Compound  Space group  System  Functional  Remark  Result  expt.
Ni3Ag3Sn2  Pm, monoclinic  +1% (001) biaxial strain  PBEsol  -  average volume per atom 15.4 Å^3/atom  -
cesium silicofluoride  Fm-3m, cubic  -  LDA  -  average volume per atom 17.2 Å^3/atom  volume 19.52 Å³/atom (diffraction)
h-boron nitride  -  -  PBE0  -  calculated VBM–CBM gap 5.49 eV  band gap 6.1 eV (h-BN)
La2ScAlO6  I4/m, tetragonal  +1% (001) biaxial strain  r2SCAN  -  strain along the (001) plane normal -0.631 %  -
LiOH  P4/nmm  +0.75% uniaxial strain along [100]  PBE+D3(BJ)  -  calculated VBM–CBM gap 4.35 eV  -
KLaTa2O6  P4/mmm, tetragonal  -  MACE-MPA-0 (machine-learned potential)  -  bulk modulus 191 GPa  -
InSnTe2  P4/mmm  -  r2SCAN  without LO-TO splitting  top zone-centre optical mode 97 cm^-1  -
ordered GaSb0.25As0.75  P-43m, cubic  -  PBE+D3  doubtful: the k-mesh, or the interpolation on it, may be too coarse  G_VRH 28.32 GPa; Hill-averaged Young's modulus 72.82 GPa; elastic stiffness constant C11 78.60 GPa; elastic stiffness constant C12 45.65 GPa; elastic stiffness constant C44 40.70 GPa; VRH Poisson's ratio 0.286  -